First-principles data

tetragonal Ru4W (I4/m, No. 87) was studied in GGA-PBEsol, where its bulk modulus B0 equals 336 GPa.
Within HSE, tetragonal SnPd5Mg (P4/mmm, No. 123) is found to have a bulk modulus B0 of 130 GPa.
Within r²SCAN, rock-salt InP (Fm-3m) is found to have a bulk modulus B0 of 85 GPa. When InP (Fm-3m) is measured, the bulk modulus is 130 GPa (6-coordinate, high-pressure phase).
tetragonal TaScBa2O6 (P4/mmm, No. 123) was studied in SevenNet-0 (machine-learned potential), where its bulk modulus B0 equals 140 GPa.
Within GAM, hexagonal Sc2TlRbTe4 (P-6m2, No. 187) is found to have a bulk modulus B0 of 27 GPa.
Within r²SCAN, tetragonal NiSr2O3F (P4/nmm, No. 129) is found to have a bulk modulus B0 of 113 GPa.
rhombohedral Cd2Li2PSb (R3m, No. 160) was studied in GGA-PBEsol, where its bulk modulus B0 equals 50 GPa.
tetragonal AlAuV2 (I4/mmm, No. 139) (using the Ta2AuAl cell parameters) was studied in GGA-PBEsol, where its bulk modulus B0 equals 83 GPa.
tetragonal PtCo2Nb (P4/mmm, No. 123) was studied in SevenNet-0 (machine-learned potential), where its bulk modulus B0 equals 196 GPa.
Within MACE-MPA-0 (machine-learned potential), tetragonal Nb2LaNaO6 (P4/mmm, No. 123) is found to have a bulk modulus B0 of 186 GPa.
VNO5 (P4/nmm) was studied in SevenNet-0+D3(BJ) (machine-learned potential), where its bulk modulus B0 equals 82 GPa.
Ti2CdBr4 (C2/m) was studied in SOGGA, where its bulk modulus B0 equals 17 GPa.
orthorhombic PtCr (Pmma, No. 51) was studied in r²SCAN (remark: not the ground state; doubtful), where its bulk modulus B0 equals 289 GPa.
orthorhombic Ca3BaS4 (Cmmm, No. 65) was studied in r²SCAN, where its bulk modulus B0 equals 56 GPa.
Within GGA-PBEsol, tetragonal MnBaAs (P4/nmm, No. 129) (external pressure of 4.5 GPa) is found to have a bulk modulus B0 of 40 GPa.
Within PET-OMat-S (machine-learned potential), orthorhombic Sn3GeSi2 (C222, No. 21) is found to have a bulk modulus B0 of 48 GPa.
monoclinic Be2Cd3STe4 (Cm, No. 8) was studied in r²SCAN, where its bulk modulus B0 equals 49 GPa.
rhombohedral B3N2As (R32, No. 155) was studied in GFN1-xTB (tight binding) (remark: doubtful: it relaxed to a cell whose proportions differ from the given one's by over 8%), where its bulk modulus B0 equals 75 GPa.
cubic PbAgLa2 (Fm-3m, No. 225) was studied in HSE, where its bulk modulus B0 equals 53 GPa.
Within GGA-PBEsol, orthorhombic HfGeO4 (Cmmm, No. 65) is found to have a bulk modulus B0 of 228 GPa. In experiments on HfGeO4 (I41/a), the bulk modulus is 242 GPa (high-pressure angle-dispersive powder X-ray diffraction).
Within DFT-LDA, tetragonal HgSn2S3 (I4/mmm, No. 139) is found to have a bulk modulus B0 of 70 GPa.
monoclinic BiAc2Li4Na2Sb3 (Cm, No. 8) was studied in PET-MAD-S 1.6 (machine-learned potential), where its bulk modulus B0 equals 34 GPa.
Within rigid-ion Morse (force field), orthorhombic ZrAl2O5 (Cmcm, No. 63) is found to have a bulk modulus B0 of 200 GPa.
Within GGA-PBEsol, monoclinic CdAl3La4 (C2/m, No. 12) is found to have a bulk modulus B0 of 56 GPa.